First-principles data

With GGA-PBE, we obtain for orthorhombic KCu2VSe4 in Ama2 (-1% (100) biaxial strain) a distance from Se to its farthest first-shell neighbor of 2.424 Å and an out-of-plane strain normal to (100) of 0.748 %.
Calculations on BiSbTe3 in Immm with r²SCAN yield an average volume per atom of 33 A^3/atom.
With MACE-MPA-0+D3(BJ) (machine-learned potential), we obtain for rhombohedral InAl3O6 in R3 (remark: without LO-TO splitting) a maximum zone-center phonon frequency (no LO-TO splitting) of 713 cm^-1.
With r²SCAN, we obtain for trigonal Zr2SSe3 in P3m1 (remark: doubtful) an electronic DOS in a window of about ±0.2 eV centered on the Fermi energy of 0.110 states/eV per atom.
Calculations on orthorhombic CsSrBr3 in Pnma (uniaxially strained by -0.75% along [010]) with GGA-PBEsol yield an average volume per atom of 39 A^3/atom.
Calculations on cubic Sr2ZrTiO6 in Fm-3m with GGA-PBEsol yield an electron effective mass of 0.57 m0.
Calculations on orthorhombic Pb4CGe3 in Amm2 with LDA yield a ΔEf of 0.6 eV/atom.
Calculations on tetragonal BiGaAl2Sb4 in P-4m2 with GGA-PBE yield a ΔEf of 0.0 eV/atom.
With GGA-PBE, we obtain for tetragonal K2FI in P4/mmm (under 1 GPa pressure) a computed band-gap energy of 2.5 eV.
Calculations on Ruddlesden–Popper Li2SrNb2O7 in I4/mmm (+2% (001) biaxial strain) with GGA-PBE yield an out-of-plane strain normal to (001) of -2.512 %.
With GGA-PBE, we obtain for NbIrGe in Pnma an average volume per atom of 16 A^3/atom. In the lab, it shows a volume of 15.52 Å³/atom (diffraction).
Calculations on orthorhombic Mg3Cd3Zn2O8 in Pmm2 (-1.5% (001) biaxial strain) with GGA-PBE yield an electron effective mass of 0.19 m0.
Calculations on tetragonal Cs2BaPbCl6 in P4/mmm with GGA-PBE yield a ΔEf of -1.9 eV/atom.
With GGA-PBEsol, we obtain for Li4Ti2PbSiO10 in P-4m2 (on the lattice of Li4Ti2SiGeO10) a computed band-gap energy of 2.2 eV.
With GGA-PBEsol, we obtain for orthorhombic W2MoSi6 in C222 (uniaxially strained by +4.5% along [100]) an average volume per atom of 14 A^3/atom.
With r2SCAN+rVV10, we obtain for tetragonal MnNiAg2 in P4/mmm an electronic DOS in a window of about ±0.2 eV centered on the Fermi energy of 0.453 states/eV per atom, an average band velocity magnitude at EF of 4.525 10⁵ m/s, a spin polarization around the Fermi energy of -36.34 % and a largest atomic spin magnetic moment of 4.032 μ_B.
With GGA-PBEsol, we obtain for tetragonal LiZnPS4 in I-4 (-4.5% (001) biaxial strain) an εs of 8.
Calculations on Mg2SnSiO6 in Cm with rigid-ion Morse (force field) (remark: doubtful: it relaxed to a cell whose proportions differ from the given one's by over 8%; without LO-TO splitting) yield a maximum zone-center phonon frequency (no LO-TO splitting) of 862 cm^-1.
With GGA-PBEsol, we obtain for tetragonal BaCaW2O8 in I-4 (under 15 GPa pressure) an average volume per atom of 13 A^3/atom.
With LDA, we obtain for LaNi2Ge2 in I4/mmm (at 8 GPa) an average volume per atom of 16 A^3/atom.
With SevenNet-0 (machine-learned potential), we obtain for rhombohedral AlBNSb in R3m an average volume per atom of 14 A^3/atom.
Calculations on tetragonal Ti2Sn3O10 in P42/mnm with r²SCAN yield an electron effective mass of 1.00 m0.
Calculations on PtCu in P4/mmm (at 3 GPa) with GGA-PBEsol yield an average volume per atom of 13 A^3/atom.
Calculations on rhombohedral CdI2 in R-3m with PBE+D3(BJ) yield an average volume per atom of 36 A^3/atom. Measurements on CdI2 (P3m1) find a volume of 35.47 Å³/atom (diffraction).
With HSE06, we obtain for cubic GaP in F-43m (using the InP cell parameters) a computed minimum direct energy gap of 0.494 eV. When unstrained GaP (phase not stated) is measured, the smallest direct gap is 2.77 eV (4 K).
Calculations on SiGeO4 in P63mc with GGA-PBEsol (remark: doubtful) yield an a-axis lattice constant of 5.475 Å and a unit-cell parameter c of 8.935 Å.
Calculations on tetragonal SiO2 in I41/amd with LDA yield an average volume per atom of 8 A^3/atom. Experiment gives SiO2 (P3121) a volume of 12.58 Å³/atom (diffraction).
With GGA-PBE, we obtain for Ta2Nb3P5 in R-3m a ρ of 8.124 g cm⁻³, an average nearest-neighbor distance of 2.523 Å, an a-axis lattice constant of 3.584 Å, a unit-cell parameter c of 43.86 Å and a mean P-site bond distance (CN = 6) of 2.533 Å.
Calculations on cubic MgZnGa4O8 in F-43m (-2.4% (110) biaxial strain) with GGA-PBE yield an E(ε) − E(0) of 12.89 meV per atom and an average in-plane stress (tensile positive) of -7.801 GPa.
Calculations on rhombohedral ScAlO3 in R3c with PET-OMAD-S (machine-learned potential) yield an average volume per atom of 10 A^3/atom. Measurements on ScAlO3 (Pnma) find a volume of 9.30 Å³/atom (diffraction).
Calculations on rhombohedral Mg2CdZn3O6 in R3 (uniaxial [0001] strain of +2.4%, laterally clamped) with HSE03 yield a computed minimum direct energy gap of 2.613 eV.
With PBE+D3(BJ), we obtain for ZrSSe in P2/m a ΔEf of -1.5 eV/atom.